Simulation summary

PBE gives the (100) face of BaPbSn$_2$O$_6$ in I-42m, tetragonal (11.7 Å thin film) a calculated VBM–CBM gap of 0.87 eV.
HSEsol gives VTaTe$_4$ in P2/m, monoclinic a calculated VBM–CBM gap of 0.00 eV.
PBE0@PBE predicts that the (010) face of ordered In$_{0.5}$Ga$_{0.5}$N in Cm, monoclinic (8.4 Å thin film) has a calculated VBM–CBM gap of 2.41 eV. Experiment gives In0.5Ga0.5N (alloy, wurtzite, P63mc) a band gap of 1.75 eV (film, 295 K, optical absorption).
PBEsol predicts that the (100) face of ordered SrCaSi$_{0.5}$Ge$_{0.5}$ in Pmn2$_1$, orthorhombic (9.8 Å thin film) has a calculated VBM–CBM gap of 0.23 eV.